First-principles data

crystal	space group	system	theory	remark	result	lab value
monoclinic Ru2CuCo2 intermetallic	Cm	-	DFT-PBEsol	-	V/N 11.9 A^3/atom	-
Sc3C	R-3m	(11-20) surface, 4.9 Å film	DFT-HSE06	-	N(E) within ~0.2 eV of EF 0.693 states/eV per atom	-
tetragonal beryllium zinc tin arsenide (BeZnSn2As4)	I-42m	-	DFT-PBEsol	-	calculated energy separation between the highest filled and lowest empty states 0.114 eV	-
BiInSb2Te6	-	As incorporated on the Te sublattice (next to 1 In and 2 Sb) in a sheet, 1 in every 12 substituted	HSE12	doubtful: the moment doesn't fit the electron count, so bands are partly filled on this k-mesh	calculated maximum bandgap in the neighbourhood of the Fermi energy 0.440 eV; calculated energy separation between the highest filled and lowest empty states 0.000 eV; net spin magnetic moment per cell 0.500 Bohr magnetons; maximum local spin moment 0.139 Bohr magnetons	-
tetragonal Mg2InBi intermetallic	P4/mmm	As incorporated on the Bi sublattice, 1 in every 8 substituted	DFT-r2SCAN	-	substitutional energy -0.29 eV	-
tetragonal Hf2Au3 intermetallic	I4/mmm	(110) face, 4.9 Å slab	DFT-PBEsol	-	N(E) within ~0.2 eV of EF 0.869 states/eV per atom	-
monoclinic Pt3In intermetallic	C2/m	-	r2SCAN+rVV10+SOC	-	N(E) within ~0.4 eV of EF 0.579 states/eV per atom	-
tetragonal Ti3VMn4 intermetallic	P4/mmm	neutral missing Ti atom (site 1 of 2), cell size N_atoms = 32	DFT-r2SCAN	doubtful	N(E) within ~0.4 eV of EF 0.741 states/eV per atom; spin polarization near the Fermi level -62.50 %; net spin magnetic moment per cell 13.53 Bohr magnetons; maximum local spin moment 2.183 Bohr magnetons	-
tetragonal manganese iron fluoride (MnFe2F8)	I-42m	(101) face, 4.3 Å slab	DFT-r2SCAN	not the ground state	mean nearest-neighbour distance 1.858 Å; slab thickness d between the centres of the outermost atoms 4.781 Å; minimum distance between any two atoms 1.758 Å	-
hexagonal barium strontium antimonide (Ba3Sr2Sb3)	P63/mcm	-	SOGGA11	-	N(E) within ~0.4 eV of EF 0.475 states/eV per atom	-
monoclinic yttrium disulfide	P21/c	(001) face, 15.4 Å slab	DFT-HSE06	-	calculated minimum vertical band gap 2.099 eV	-
trigonal Zr3SSe5	P3m1	Sn incorporated on the Zr sublattice (site 1 of 3), 1 in every 12 substituted	HSE06+D3(BJ)	-	calculated maximum bandgap in the neighbourhood of the Fermi energy 0.225 eV; calculated energy separation between the highest filled and lowest empty states 0.225 eV	-
Sr2Au4CuSi3	P-4m2	neutral Au vacancy (site 2 of 3), 30-atom cell, from the pure elements	DFT-PBEsol	-	formation energy 1.35 eV	-
tetragonal Fe4Co3Pd intermetallic	I4/mmm	(100) face, 3.8 Å slab	DFT-HSE06	-	net magnetic moment μ 2.29 μ_B/atom	-
YRuRh2C	P4/mmm	neutral Ru-on-Rh antisite, 30-atom cell	r2SCAN+D3(BJ)-ATM	-	N(E) within ~0.4 eV of EF 0.503 states/eV per atom	-
Sc2Ni2Si	C2/c	(010) surface, 5.0 Å film	DFT-PBEsol	-	vacuum work function 3.69 eV	-
tetragonal ordered ScAs0.5Sb0.5	P4/mmm	(110) face, 11.2 Å slab	HISS+SOC	doubtful: it includes the strain energy of another functional's geometry	surface energy σ 0.56 J/m2	-
tetragonal CoCuSn4 intermetallic	P4/mmm	(101) face, 10.8 Å slab	DFT-PBEsol	-	vacuum work function 4.29 eV	-
tetragonal chromium titanium niobium nitride (Cr2Ti2NbN5)	I4mm	-	DFT-r2SCAN	not the ground state	lattice constant a 3.013 Å; length of lattice vector c 21.17 Å	-
IrCoCuAl intermetallic	-	slab model of the (110) surface, about 8 Å thick, with ruthenium in place of the outermost aluminum	DFT (LDA)	-	N(E) within ~0.2 eV of EF 1.288 states/eV per atom; spin polarization near the Fermi level -11.78 %; maximum local spin moment 1.296 Bohr magnetons	-
rock-salt yttrium mononitride	-	-	PET-OMat-S (machine-learned potential)	-	V/N 14.7 A^3/atom	volume = 14.50 Å³/atom (diffraction)
inverse Heusler Mn2FeAl	F-43m	-	DFT-PBEsol	doubtful	net magnetic moment μ 0.26 μ_B/atom	-
orthorhombic barium cadmium phosphide (Ba2CdP2)	Cmc21	-	DFT-HSE06	-	calculated minimum vertical band gap 1.306 eV	-
tetragonal Ti3Au4 intermetallic	I4/mmm	-	SCAN+rVV10	-	net magnetic moment μ 0.03 μ_B/atom	-